DFT results

Calculations on Ag4Ti2SeSTe4 (Cm) with r2SCAN+SOC (remark: doubtful: the gap is so narrow that the bands may be inverted) yield a directionally averaged hole effective mass (harmonic mean) of 0.467 m0. Calculations on Cd2 Pb1 Te3 (#9) with HISS+SOC yield a cell volume per atom of 37.9 Å³/atom. Calculations on AgCuF6 (R-3) with DFT (r2SCAN) (remark: without LO-TO splitting) yield a highest-frequency Γ mode without LO–TO splitting of 514 cm^-1. Experiment gives LaGaO3 (Pnma) a band gap of 4.4 eV. Calculations on rhombohedral LaGaO3 (R-3c) with HISS yield a computed direct gap E_g,dir of 6.891 eV. Calculations on Ce2 Rh1 (#166) with DFT (r2SCAN) yield a softest optical mode frequency at q = 0 (negative if unstable) of -26.46 cm^-1. With hybrid DFT (HSE06), we obtain for Al1 As3 Ga4 N2 (#5) (remark: doubtful: it includes the strain energy of another functional's geometry) a ΔH_mix relative to Ga₄AlN₅ (I4̄) and Ga₄AlAs₅ (I4̄) of 184.5 meV per atom. With hybrid DFT (HSE06), we obtain for Ba2 N4 Ti1 Zr1 (#99) (biaxially strained by +1.2% in the (001) plane) (remark: without LO-TO splitting) a highest-frequency Γ mode without LO–TO splitting of 816 cm^-1. With DFT-PBEsol, we obtain for Ca3 Pt6 Sc2 Y1 (#5) a bulk modulus B of 88 GPa. Calculations on Al1 Fe1 (#74) (biaxially strained by +3% in the (001) plane) with PBEsol+DMFT yield a long-time d-shell moment in the paramagnet (maximum over sites) of 1.384 Bohr magnetons, an instantaneous d-shell moment (maximum over sites) of 2.104 Bohr magnetons and a quasiparticle mass enhancement factor m*/m_b of 3.637. Experimentally, unstrained SnO2 (P42/mnm) has a volume of 11.97 Å³/atom (diffraction). Calculations on rutile SnO2 (P42/mnm) (-1.5% uniaxial strain along [110]) with PET-OMAD-S (machine-learned potential) yield a cell volume per atom of 12.0 Å³/atom. Calculations on Hf1 Hg2 Zr3 (#99) with DFT-PBEsol yield a D(E) averaged from about 0.2 eV below to about 0.2 eV above E_F of 1.029 states/eV per atom, a Hill shear modulus of 25.70 GPa, an E_Hill of 71.55 GPa, a stiffness matrix element C11 of 162.2 GPa, a stiffness matrix element C12 of 63.35 GPa and a stiffness matrix element C13 of 116.8 GPa. With rVV10, we obtain for Ge1 S1 Se1 (#31) a formation energy per atom of -0.18 eV/atom.